Simulation summary

MS2 gives monoclinic KYbSiS₄ [P2₁] a lattice constant a of 6.393 angstrom, a b of 6.610 angstrom, a unit-cell parameter c of 8.542 angstrom and a β angle of 107.06 deg. As measured, it has a = 6.316, b = 6.557, c = 8.571 Å (single crystal, 298 K, single-crystal X-ray diffraction, on the paper's own axes).
rev-vdW-DF2 predicts that tetragonal ErAu₂ [I4/mmm] has a lattice constant a of 3.682 angstrom and a unit-cell parameter c of 8.945 angstrom. Measurements on ErAu2 (I4/mmm) find a = 3.662, c = 8.92 Å (diffraction).
MS2 predicts that orthorhombic Cs₂ZnGe₃Se₈ [P2₁2₁2₁] has a lattice constant a of 7.624 angstrom, a b of 13.253 angstrom and a unit-cell parameter c of 17.758 angstrom. When it is measured, a = 7.576, b = 12.619, c = 17.654 Å (293 K, diffraction, on the paper's own axes).
MS2 predicts that tetragonal diiron arsenide [P4/nmm] has a lattice constant a of 3.521 angstrom and a unit-cell parameter c of 6.117 angstrom. Experimentally, it has a = 3.627, c = 5.973 Å (Cu2Sb type).
MS2 predicts that hcp rhenium has a lattice constant a of 2.745 angstrom and a unit-cell parameter c of 4.432 angstrom. Measurements on it find a = 2.76, c = 4.45 Å (hcp (A3), 298 K).
HSE gives B2 RuAl [Pm-3m] a lattice constant a of 2.970 angstrom. Measurements on RuAl (Pm-3m) find a = 2.992 Å (diffraction).
r2SCANh gives matlockite-type SrClF [P4/nmm] a lattice constant a of 4.119 angstrom and a unit-cell parameter c of 6.971 angstrom. In experiments on it, a = 4.126, c = 6.958 Å.
r2SCAN0 gives cubic Laves phase NdIr₂ a lattice constant a of 7.602 angstrom. Experimentally, it has a = 7.605 Å (C15 Cu2Mg type).
revPBE predicts that monoclinic aluminum bromide [P2₁/c] (remark: it relaxed far from the starting structure) has a lattice constant a of 8.697 angstrom, a b of 10.453 angstrom, a unit-cell parameter c of 12.072 angstrom and a β angle of 97.92 deg.
AM05 gives orthorhombic LaNi [Cmcm] a lattice constant a of 3.782 angstrom, a b of 10.678 angstrom and a unit-cell parameter c of 4.306 angstrom. Measurements on it find a = 3.907, b = 10.81, c = 4.396 Å (on the paper's own axes).
r2SCAN+D4 predicts that full-Heusler Ni2HfSn [Fm-3m] has a lattice constant a of 6.213 angstrom. When it is measured, a = 6.24 Å (diffraction).
vdW-DF3-opt2 gives bismite (bismuth oxide) a lattice constant a of 5.902 angstrom, a b of 8.112 angstrom, a unit-cell parameter c of 7.461 angstrom and a β angle of 112.39 deg. Experiment gives it a = 5.849, b = 8.166, c = 7.51 Å (monoclinic alpha, P21/c setting, on the paper's own axes).
vdW-DF3-opt2 predicts that molybdite (molybdenum trioxide) has a lattice constant a of 14.108 angstrom, a b of 3.697 angstrom and a unit-cell parameter c of 3.898 angstrom. Experimentally, MoO3 (Pnma) has a = 13.86, b = 3.697, c = 3.962 Å (diffraction, on the paper's own axes).
HSE06+D3 predicts that cubic La₃Te₄ [I4̄3d] has a lattice constant a of 9.447 angstrom. Experimentally, it has a = 9.626 Å (cubic Th3P4 type, 300 K, powder XRD Rietveld).
rVV10 predicts that titanium tin carbide MAX phase has a lattice constant a of 3.195 angstrom and a unit-cell parameter c of 13.814 angstrom. As measured, it has a = 3.164, c = 13.69 Å (211 MAX phase, hexagonal, powder, 300 K, synchrotron XRD).
HSE gives orthorhombic Ag₈SnSe₆ [Pmn2₁] (remark: it relaxed far from the starting structure) a lattice constant a of 8.055 angstrom, a b of 7.920 angstrom and a unit-cell parameter c of 11.133 angstrom. Experimentally, it has a = 7.917, b = 7.822, c = 11.045 Å (on the paper's own axes).
HSEsol gives monoclinic Bi₇O₅F₁₁ [C2] a lattice constant a of 13.429 angstrom, a b of 5.511 angstrom, a unit-cell parameter c of 9.089 angstrom and a β angle of 95.75 deg. When Bi7O5F11 (C2) is measured, a = 13.524, b = 5.529, c = 9.189 Å (293 K, powder X-ray diffraction, on the paper's own axes).
optB86b-vdW predicts that Ti₂InC MAX phase has a lattice constant a of 3.126 angstrom and a unit-cell parameter c of 14.072 angstrom. Experiment gives it a = 3.13, c = 14.06 Å (MAX phase).
PBE+D3 predicts that orthorhombic RbCuZrSe₃ [Cmcm] has a lattice constant a of 3.861 angstrom, a b of 15.060 angstrom and a unit-cell parameter c of 10.116 angstrom. As measured, it has a = 3.895 Å (single crystal, 293 K, single-crystal X-ray diffraction, on the paper's own axes).
r2SCAN0 predicts that almandine (Fe₃Al₂Si₃O₁₂) has a lattice constant a of 11.460 angstrom. In experiments on it, a = 11.526 Å (almandine).
GGA-PBE predicts that C14 TiMn₂ has a lattice constant a of 4.730 angstrom and a unit-cell parameter c of 7.814 angstrom. Experimentally, TiMn2 (P63/mmc) has a = 4.833, c = 7.938 Å (diffraction).
revPBE+D3 predicts that hexagonal Pt₂B [P6₃/mmc] has a lattice constant a of 2.884 angstrom and a unit-cell parameter c of 10.312 angstrom.
revPBE predicts that Ba4Ag3Ge20 [Pm-3n] has a lattice constant a of 11.093 angstrom. As measured, it has a = 10.84 Å (diffraction).
revPBE gives Ni2In-type MnPtGa a lattice constant a of 4.374 angstrom and a unit-cell parameter c of 5.600 angstrom. As measured, it has a = 4.328, c = 5.576 Å (diffraction).
HSEsol predicts that cubic Laves phase GdRh₂ has a lattice constant a of 7.438 angstrom. In the lab, it shows a = 7.47 Å (MgCu2 type, Rh-rich sample).
BLYP predicts that full-Heusler Co₂MnSn has a lattice constant a of 6.083 angstrom. Experimentally, Co2MnSn (Fm-3m) has a = 5.991 Å (D0_3).
r2SCAN+D3 predicts that NiAs-type AuSn has a lattice constant a of 4.326 angstrom and a unit-cell parameter c of 5.575 angstrom. Experimentally, it has a = 4.323, c = 5.523 Å (NiAs (B8) type, powder, X-ray diffraction).
DFT-LDA gives anti-ReO3 copper nitride a lattice constant a of 3.721 angstrom. Experimentally, it has a = 3.807 Å (ReO3 type).
GGA-PBEsol gives post-perovskite CaPtO₃ a lattice constant a of 3.140 angstrom, a b of 9.820 angstrom and a unit-cell parameter c of 7.319 angstrom. In experiments on CaPtO3 (Cmcm), a = 3.126, b = 9.92, c = 7.351 Å (on the paper's own axes).
SCAN predicts that anduoite (ruthenium diarsenide) has a lattice constant a of 5.413 angstrom, a b of 6.177 angstrom and a unit-cell parameter c of 2.980 angstrom. In experiments on it, a = 5.41, b = 6.17 Å (on the paper's own axes).
rVV10 predicts that AuCu3-type TmIn₃ has a lattice constant a of 4.652 angstrom. In experiments on it, a = 4.455 Å (diffraction).
PBE0 gives foordite (tin niobate) a lattice constant a of 17.134 angstrom, a b of 4.876 angstrom, a unit-cell parameter c of 5.589 angstrom and a β angle of 91.60 deg. In the lab, SnNb2O6 (C2/c) shows a = 17.12 Å (film, 20 nm, X-ray diffraction, on the paper's own axes).